{"compound": "BeCdGe2As4", "space_group": "I-4", "system": "+2% uniaxial strain along [001]", "method": "HSE06", "a [Å]": 5.625, "length of lattice vector c [Å]": 11.43, "density [g/cm^3]": 5.202, "mean nearest-neighbor separation [Å]": 2.377, "minimum distance from Ge to its nearest neighbors [Å]": 2.444, "longest center-to-vertex distance in the Ge coordination polyhedron [Å]": 2.472}
{"compound": "In3GaTe2Se2", "space_group": "Cm", "method": "r²SCAN+D3(BJ)", "a [Å]": 17.76, "lattice parameter b [Å]": 4.098, "length of lattice vector c [Å]": 7.107, "density [g/cm^3]": 5.386, "mean nearest-neighbor separation [Å]": 2.639, "conventional unit-cell parameter β [°]": 99.50}
{"compound": "BaInGeH", "space_group": "P3m1", "method": "HSE06", "a [Å]": 4.545, "length of lattice vector c [Å]": 5.344, "density [g/cm^3]": 5.658, "mean nearest-neighbor separation [Å]": 2.317, "expt.": "a = 4.535, c = 5.279 Å (powder neutron diffraction)"}
{"compound": "roquesite (copper indium disulfide)", "system": "at 1.5 GPa", "method": "r2SCAN", "a [Å]": 5.484, "length of lattice vector c [Å]": 11.06, "density [g/cm^3]": 4.841, "mean nearest-neighbor separation [Å]": 2.339, "minimum distance from Cu to its nearest neighbors [Å]": 2.293, "longest center-to-vertex distance in the Cu coordination polyhedron [Å]": 2.293, "expt.": "CuInS2 (chalcopyrite, I-42d) at ambient pressure: a = 5.528, c = 11.08 Å (298 K), density 4.75 g/cm³"}
{"compound": "NbVAl", "space_group": "Imma", "method": "r2SCAN", "a [Å]": 4.910, "lattice parameter b [Å]": 5.154, "length of lattice vector c [Å]": 7.381, "density [g/cm^3]": 6.075, "mean nearest-neighbor separation [Å]": 2.649, "mean V–neighbor distance (6 nearest neighbors) [Å]": 2.527}
{"compound": "CaTl2I4", "space_group": "C2/m", "system": "-2.4% uniaxial strain along [010]", "method": "PBEsol", "remark": "doubtful", "a [Å]": 15.18, "length of lattice vector c [Å]": 9.424, "longest center-to-vertex distance in the I coordination polyhedron [Å]": 3.411}
{"compound": "AlB2N3", "space_group": "Cmc21", "system": "at 12 GPa", "method": "r2SCAN", "a [Å]": 2.687, "lattice parameter b [Å]": 14.49, "length of lattice vector c [Å]": 4.289, "density [g/cm^3]": 3.603, "mean nearest-neighbor separation [Å]": 1.594, "minimum distance from B to its nearest neighbors [Å]": 1.544}
{"compound": "MgCd2Be2Te5", "space_group": "I-4m2", "method": "r2SCAN", "a [Å]": 4.318, "length of lattice vector c [Å]": 31.69, "density [g/cm^3]": 5.088, "mean nearest-neighbor separation [Å]": 2.648, "minimum distance from Mg to its nearest neighbors [Å]": 2.759, "longest center-to-vertex distance in the Mg coordination polyhedron [Å]": 2.759}
{"compound": "MgGa2SnN4", "space_group": "I-42m", "method": "r2SCAN", "a [Å]": 4.643, "length of lattice vector c [Å]": 9.333, "density [g/cm^3]": 5.589, "mean nearest-neighbor separation [Å]": 1.992}
{"compound": "PbSnSe2", "space_group": "P4/mmm", "system": "-0.8% biaxial strain in the (001) plane", "method": "r2SCAN", "a [Å]": 4.283, "length of lattice vector c [Å]": 6.110, "density [g/cm^3]": 7.170, "mean nearest-neighbor separation [Å]": 3.028, "minimum distance from Pb to its nearest neighbors [Å]": 3.028, "longest center-to-vertex distance in the Pb coordination polyhedron [Å]": 3.055}
{"compound": "BiSb3SeTe5", "space_group": "Cm", "method": "r²SCAN+rVV10", "a [Å]": 20.77, "lattice parameter b [Å]": 4.267, "length of lattice vector c [Å]": 7.390, "density [g/cm^3]": 6.591, "mean nearest-neighbor separation [Å]": 3.000, "conventional unit-cell parameter β [°]": 96.72}
{"compound": "zinc blende cobalt mononitride", "method": "r2SCAN", "a [Å]": 4.214, "density [g/cm^3]": 6.473, "mean nearest-neighbor separation [Å]": 1.825, "expt.": "a = 4.28 Å (powder, X-ray diffraction)"}
{"compound": "InAlSb2", "space_group": "R3m", "method": "r2SCAN", "a [Å]": 4.501, "length of lattice vector c [Å]": 22.07, "density [g/cm^3]": 4.957, "mean nearest-neighbor separation [Å]": 2.715, "minimum distance from Sb to its nearest neighbors [Å]": 2.670, "longest center-to-vertex distance in the Sb coordination polyhedron [Å]": 2.836}
{"compound": "ditantalum pentoxide", "space_group": "Cmmm", "system": "+1% biaxial strain in the (001) plane", "method": "PBEsol", "a [Å]": 3.884, "lattice parameter b [Å]": 13.15, "length of lattice vector c [Å]": 3.861, "density [g/cm^3]": 7.443, "mean nearest-neighbor separation [Å]": 1.949, "minimum distance from Ta to its nearest neighbors [Å]": 1.921, "expt.": "unstrained Ta2O5 (phase not stated): density 8.02 g/cm³"}
{"compound": "SnSiO4", "space_group": "Cmmm", "method": "r2SCAN", "a [Å]": 6.254, "lattice parameter b [Å]": 6.426, "length of lattice vector c [Å]": 2.950, "density [g/cm^3]": 5.903, "mean nearest-neighbor separation [Å]": 1.834}
{"compound": "cesium strontium chloride", "space_group": "P4/mbm", "method": "HSE06", "a [Å]": 7.910, "length of lattice vector c [Å]": 5.765, "density [g/cm^3]": 3.010, "mean nearest-neighbor separation [Å]": 3.018, "mean Sr–neighbor distance (6 nearest neighbors) [Å]": 2.876}